First-principles data

crystal & space group & case & method & remark & result & expt. \\
\hline
tetragonal AlMg2CuS4 & I-42m & - & r²SCAN & - & volume 20.5 Å³/atom & - \\
CrVO4-type indium orthophosphate & Cmcm & - & r²SCAN & - & shear modulus 58 GPa; Young's modulus 146 GPa & - \\
Zr3O & Cmmm & - & r²SCAN & - & magnetic moment 0.00 μB/atom & - \\
langasite-type NbAl3Sr3Si2O14 & - & - & HSE & - & lattice thermal conductivity in HSE06 at 300 K in the best direction 3.14 W/(m K) & - \\
Ge2Te3 & R-3m & - & vdW-DF-cx & - & magnetic moment 0.00 μB/atom & - \\
In3Te2 & R-3m & - & r²SCAN+rVV10 & - & shear modulus 20 GPa; Young's modulus 51 GPa & - \\
wurtz-stannite SnCdLi2S4 & - & - & r²SCAN+rVV10 & - & formation energy -1.01 eV/atom & - \\
tetragonal ordered Mg0.25Hg0.25Zn0.5S(102) & I-42m & - & r²SCAN+rVV10 & - & surface energy 0.60 J/m2 & - \\
monoclinic V5CaO7 & P21 & - & r²SCAN+U & - & volume 10.4 Å³/atom & - \\
orthorhombic CoZrSc2 & Pnma & - & r²SCAN & - & volume 20.2 Å³/atom & - \\
orthorhombic europium thioaluminate & Cccm & - & r²SCAN & - & volume 23.1 Å³/atom & - \\
tetragonal ordered CdSe0.5S0.5 & I-42d & carriers: both & PBEsol, with HSE06's band energies & - & electron mobility from full matrix elements, along the best axis 650 cm²/(V s); electron mobility in the basal plane, where the crystal is tetragonal, trigonal or hexagonal 650 cm²/(V s); electron mobility along c, where the crystal is tetragonal, trigonal or hexagonal 620 cm²/(V s); weighted electron mobility, the mobility times the density-of-states mass to the power 3/2 33 cm²/(V s); momentum relaxation time of electrons 53 fs; size of the Seebeck coefficient with 10¹⁸ electrons per cm³, by that model 210 μV/K & - \\
TbCu2In & Fm-3m & - & r²SCAN+rVV10 & 4f levels left out & calculated band gap 0.00 eV & - \\
tetragonal Ni8Fe(211) & I4/mmm & - & r²SCAN & - & work function 4.41 eV & - \\
cubic InNb6Sb & Pm-3 & - & r²SCAN & the magnetic order is undecided & largest atomic moment 0.05 μB; magnetisation 0.05 T; size of the spin polarisation at Fermi level 4 %; lead of parallel spins over the best other order 1 meV per magnetic atom & - \\
tetragonal BiPt2La4 & I-42d & - & r²SCAN+rVV10 & - & volume 29.9 Å³/atom & - \\
orthorhombic TaSbO4 & Pnna & - & r²SCAN & - & electron effective mass 1.50 m_e & - \\
hexagonal ZnCsP & P63/mmc & - & r²SCAN+rVV10 & - & formation energy -0.55 eV/atom & - \\
monoclinic Sn4Ac2Ca3 & P21/c & - & r²SCAN & - & shear modulus 32 GPa; Young's modulus 77 GPa & - \\
orthorhombic ZrAg2Cs2Se4 & C222 & - & HSE & - & calculated band gap 2.74 eV & - \\
GaAlSb2 & R3m & - & r²SCAN & - & static dielectric constant 14.0 & - \\
MnNiPr2O6 double perovskite & - & - & r²SCAN+U, with HSE06's ε∞ & - & highest vibration at Γ, with the longitudinal shift 683 cm⁻¹; largest principal refractive index 2.39 & - \\
La2Te & Pnma & - & r²SCAN & - & largest atomic moment 0.37 μB; magnetisation 0.00 T; size of the spin polarisation at Fermi level 0.00 %; lead of parallel spins over the best other order -54 meV per magnetic atom & - \\
tetragonal Ag2BaGeS4 & I-42m & - & r²SCAN & - & formation energy -0.93 eV/atom & - \\
tetragonal Ga3CuP2Se2 & P-4m2 & - & r²SCAN & - & magnetic moment 0.00 μB/atom & - \\
KBH4 & P42/nmc & - & HSE & - & calculated band gap 7.40 eV & - \\
tetragonal TaHfN2 & P4/mmm & - & r²SCAN & - & density 14.53 g/cm³; energy above competing phases 218 meV/atom; cohesive energy 7.41 eV/atom; states at Fermi level 0.38 per eV per atom & - \\
triclinic W2ZnCuO8 & P1 & - & r²SCAN+U & - & formation energy -1.91 eV/atom & - \\
NaBa3Ti5Ta3O21 & Cmc21 & (112) surface & r²SCAN & - & surface energy 1.06 J/m2 & - \\
orthorhombic SnRh2 & Pnma & - & vdW-DF3-opt2 & - & volume 15.8 Å³/atom & volume = 15.94 Å³/atom (diffraction) \\
Sc2GaAs & Cmcm & - & r²SCAN & - & spin polarisation of the current, negative for the minority spin 0.00 %; lowest plasma frequency of any direction 1.50 eV; highest plasma frequency of any direction 3.45 eV; resistivity times mean free path 25.6 10⁻¹⁶ Ω m²; resistivity times mean free path, along the best axis 17.9 10⁻¹⁶ Ω m²; resistivity times mean free path, along the worst axis 86.6 10⁻¹⁶ Ω m² & - \\
LuBiTe3 & R3m & - & rev-vdW-DF2 & - & volume 33.6 Å³/atom & - \\